Calculated properties

Calculations on tetragonal VRb2Br5 (I4mm) (-2.4% uniaxial strain along [001], other dimensions held) with WC yield a magnetic moment of 0.25 μ_B/atom.
With TM, we obtain for tetragonal Fe4WV5 (P4/mmm) (remark: doubtful) a magnetic moment of 0.26 μ_B/atom.
Calculations on rhombohedral Sn2Fe3 (R-3m) with r2SCAN yield a magnetic moment of 1.38 μ_B/atom. Measurements on it find a net moment of 1.26 μB/atom (roughly, at 5 K, by magnetometry, on a single crystal).
Calculations on orthorhombic Zn3Co2Mn (Cmmm) (+1% biaxial strain in the (001) plane) with PBEsol yield a magnetic moment of 0.87 μ_B/atom.
With r2SCAN, we obtain for cubic CuCo4Ta (F-43m) (+4.5% biaxial strain in the (001) plane, other dimensions held) (remark: doubtful) a magnetic moment of 0.96 μ_B/atom.
Calculations on cubic Ni3Mg2B (P4332) with PBE yield a magnetic moment of 0.00 μ_B/atom.
With r2SCAN, we obtain for monoclinic Cu2Ni2Co3 (C2/m) a magnetic moment of 0.98 μ_B/atom.
With PBEsol, we obtain for orthorhombic CrZrSb (Pnma) (+1.6% uniaxial strain along [010]) a magnetic moment of 0.00 μ_B/atom.
Calculations on L10 PtCo (+4.5% biaxial strain in the (001) plane, other dimensions held) with PBEsol yield a magnetic moment of 1.19 μ_B/atom. Measurements on unstrained PtCo (P4/mmm) find a net moment of 1.2 μB/atom.
With optB86b-vdW, we obtain for cubic ZrTi2PbO6 (Fm-3m) (at 8 GPa) (remark: doubtful) a magnetic moment of 0.14 μ_B/atom.
Calculations on tetragonal Fe2Mn4GeSi (P-4m2) (-1.2% biaxial strain in the (001) plane) with TM (remark: doubtful) yield a magnetic moment of 0.50 μ_B/atom.
With r2SCAN, we obtain for tetragonal Pd3PtFe2Re4 (P4mm) a magnetic moment of 0.42 μ_B/atom.
Calculations on half-Heusler NiErSb (F-43m) (-1% biaxial strain in the (110) plane) with PBEsol yield a magnetic moment of 0.95 μ_B/atom.
Calculations on orthorhombic V2Co4Si3Ge (Amm2) with HSE06 yield a magnetic moment of 0.61 μ_B/atom.
With optB88-vdW, we obtain for Co3Pd2Ge3 (P3m1) a magnetic moment of 0.24 μ_B/atom.
With PBEsol, we obtain for orthorhombic WIr3O8 (Immm) a magnetic moment of 0.07 μ_B/atom.